When cubic Cr2Ti (Fd-3m) (-1.5% (001) biaxial strain) is calculated with MACE-MPA-0 (machine-learned potential), the elastic strain energy is 2.704 meV/atom and the average in-plane stress (tensile positive) is -2.241 GPa.
We ran r²SCAN on 8H-carborundum (+1.5% [0001] uniaxial strain) and found that its unit-cell parameter a is 3.075 Å, its unit cell dimension c is 20.43 Å, its density ρ is 3.184 g/cm³, its average nearest-neighbour interatomic distance is 1.888 Å, its d_min(C–first shell) is 1.888 Å and its d_max from C to its first coordination shell is 1.915 Å. In the lab, unstrained SiC (8H, P63mc) shows a = 3.078, c = 20.108 Å. In the lab, unstrained SiC (mixed 4H and 6H, P63mc) shows a density of 3.21 g/cm³ (ceramic, sintered with 1.5 wt% C added, about 0.6 wt% O in powder).
When orthorhombic ordered Mg0.5Cd0.5Te (Pmc21) is calculated with PBEsol (remark: without LO-TO splitting), the highest optical phonon frequency at Γ is 252 1/cm.
We ran PBEsol on monoclinic GaAgCaTe3 (Cm) and found that its volume is 34 Å³/atom.
We ran HSE06 on rhombohedral Ga3RuMg2 (R-3m) and found that its ΔH_f is -0.4 eV per atom.
We ran r2SCAN+D3(BJ) on trigonal CdPb2I6 (P-31m) (at 3 GPa) and found that its lowest zone-centre optic mode frequency (negative when imaginary) is 12.57 1/cm.
We ran PET-OMat-S+D3(BJ) (machine-learned potential) on zinc-blende beryllium monoxide (at 4 GPa) and found that its average κ_L at 300 K is 353.7 W/m·K and its average lattice thermal conductivity of the isotopically pure crystal at 300 K is 361.1 W/m·K. As measured, BeO (wurtzite, P63mc) at ambient pressure has a thermal conductivity of 260 W/(m K).
When SbScSeSTe (Cm) is calculated with SevenNet-l3i5+D3(BJ) (machine-learned potential), the isotropic shear modulus μ (Hill approximation) is 15.69 GPa, the modulus of elasticity (Hill average) is 41.32 GPa, the ω_max(Γ) of the simulation cell is 270.1 1/cm, the SbScSe2Te–SbScS2Te mixing energy (Cm endmembers as reference) is 10.70 meV/atom and the ν_H is 0.317.
When Nb2TiSnS8 (P-1) is calculated with r2SCAN+D3(BJ) (remark: without LO-TO splitting), the highest optical phonon frequency at Γ is 344 1/cm.
We ran optB88-vdW on α-tin(II) oxide (P4/nmm) and found that its volume is 19 Å³/atom. Experiment gives it a volume of 17.48 Å³/atom (diffraction).
When tetragonal ordered ZnS0.5Se0.5 (I-42d) (under biaxial strain of +1% in the (110) plane, other dimensions fixed) is calculated with DD-RSH-CAM, the computed min. direct gap is 3.231 eV.
We ran SevenNet-l3i5 (machine-learned potential) on Ba4SeTe3 (Pmmm) (-2.4% biaxial strain in the (001) plane) and found that its volume is 41 Å³/atom.
We ran PET-OMat-S+D3(BJ) (machine-learned potential) on rhombohedral ZrCu2Cl6 (R-3) and found that its lowest zone-centre optic mode frequency (negative when imaginary) is 51.96 1/cm.
We ran HISS on orthorhombic PtW (Pmma) and found that its incompressibility is 350 GPa.
We ran PBEsol on rhombohedral MnZnF6 (R-3) and found that its lowest zone-centre optic mode frequency (negative when imaginary) is 116.3 1/cm.
When orthorhombic CdBeSe2 (Pmn21) is calculated with TASK (remark: doubtful), the m_h* (harmonic average over directions) is 0.768 m_e.
When high-pressure clinoenstatite (magnesium metasilicate) (C2/c) (under biaxial strain of -2.25% in the (001) plane, other dimensions fixed) is calculated with MS1, the computed electronic band gap is 5.6 eV. As measured, unstrained MgSiO3 (enstatite, Pbca) has a band gap of 8.8 eV (300 K, normal-incidence specular reflectance).
When tetragonal InMg2 (I4/mmm) is calculated with PET-MAD-S 1.6 (machine-learned potential), the lowest zone-centre optic mode frequency (negative when imaginary) is 109.5 1/cm.
When rhombohedral SnLu2Se (R-3m) is calculated with optB88-vdW (remark: doubtful: the cell isn't fully relaxed), the volume is 26 Å³/atom.
We ran PBEsol on wolframite-type gallium orthotantalate (P2/c) (-1% [100] uniaxial strain) and found that its ε(0) is 23.
When rhombohedral ordered GaP0.4As0.4Sb0.2 (R3m) is calculated with GFN1-xTB (tight binding), the volume is 24 Å³/atom.
We ran MS2 on cubic GaCuLaSr (F-43m) and found that its ΔH_f is -0.2 eV per atom.
When tetragonal Ni2VSi2 (I4/mmm) is calculated with N12, the ΔH_f is -0.6 eV per atom.
When tetragonal ordered MgSn0.5Si0.5N2 (I-4) is calculated with PET-OMAD-S (machine-learned potential), the elastic stiffness coefficient c44 is 113.5 GPa, the ν_H is 0.294, the isotropic aggregate V_P is 7.524 km/s, the polycrystalline shear wave velocity is 4.065 km/s and the Debye temperature from elastic constants is 586.0 K.
We ran SCAN on tetragonal BVO4 (I-4) and found that its volume is 14 Å³/atom.
When trigonal BaLaKF6 (P3) is calculated with PET-MAD-S 1.6 (machine-learned potential) (remark: doubtful), the volume is 16 Å³/atom.
When hexagonal ordered LaTe0.5S0.5 (P63/mmc) is calculated with PET-MAD-S 1.6 (machine-learned potential), the elastic stiffness coefficient c44 is 44.92 GPa, the ν_H is 0.318, the isotropic aggregate V_P is 4.101 km/s, the polycrystalline shear wave velocity is 2.119 km/s and the Debye temperature from elastic constants is 228.1 K.
We ran mBEEF on hexagonal GaRbPH (P63mc) and found that its ΔH_f is -0.4 eV per atom.
We ran PET-OMat-S (machine-learned potential) on antiperovskite SnSr3O (Pm-3m) and found that its lowest zone-centre optic mode frequency (negative when imaginary) is 79.85 1/cm.
We ran r²SCAN on rhombohedral SrLi2Ag2P2 (R-3m) and found that its volume is 19 Å³/atom.
We ran HSE06 on cubic Cu4ScMg (F-43m) (+1% [111] uniaxial strain) and found that its lowest zone-centre optic mode frequency (negative when imaginary) is 105.4 1/cm.
We ran r²SCAN on tetragonal ZnCu6Pd (P4/mmm) and found that its phonon contribution to the basal-plane electrical resistivity at 300 K is 4.028 μΩ·cm, its 300 K lattice-scattering resistivity along c is 3.472 μΩ·cm, its e-ph coupling constant is 0.163 and its conduction-electron mean free path at 300 K is 24.43 nm.